First-principles data

- MgMn19O20 (Pm): r2SCAN+U largest atomic moment 4.05 μB, magnetisation 0.11 T, lead of parallel spins over the best other order -125 meV per magnetic atom
- Co3Os2Si (P63/mmc): DFT (r2SCAN) largest atomic moment 1.51 μB, magnetisation 0.00 T, size of the spin polarisation at Fermi level 0.0 %, lead of parallel spins over the best other order -44 meV per magnetic atom
- BeB2O4 (P21): DFT (PBE) volume 7.3 Å³ per atom
- KAgO2 (C2/m): DFT (r2SCAN) density 4.57 g/cm³, energy above competing phases 14 meV/atom, cohesive energy 3.12 eV/atom
- Cs2PdSb2 (Cmcm): DFT (r2SCAN) density 5.11 g/cm³, energy above competing phases -47 meV/atom, cohesive energy 2.74 eV/atom
- Na2CuAlAs2 (Ibam): DFT (r2SCAN) formation energy -0.56 eV per atom
- LiTlPo (Pnma): r2SCAN+rVV10 Young's modulus 31 GPa
- LiPF6 (P312): DFT (r2SCAN) formation energy -2.94 eV per atom [expt.: LiPF6 (R-3): formation enthalpy -2296 kJ/mol, or -2.975 eV/atom (298.15 K)]
- MgZn(CN2)2 (R-3m): hybrid DFT (HSE06) volume 10.8 Å³ per atom
- RbAs (P212121): hybrid DFT (HSE06) computed band gap 1.29 eV
- Cs2AgTcBr6 (Fm-3m): DFT (r2SCAN) net magnetic moment 0.20 μB per atom
- CePd6Sb (P63/mmc): DFT (r2SCAN) formation energy -0.58 eV per atom
- Cs2FeSiO4 (Pc): r2SCAN+U computed band gap 2.99 eV
- RbCd4Tl (Cmcm): DFT (r2SCAN) formation energy -0.08 eV per atom
- P4S3I2 (R3m): r2SCAN+D4 volume 31.7 Å³ per atom [expt.: P4S3I2 (P-1): volume 29.18 Å³/atom (diffraction)]
- MnMo2O4 (P2/m): r2SCAN+U largest atomic moment 4.15 μB, magnetisation 0.00 T, lead of parallel spins over the best other order -176 meV per magnetic atom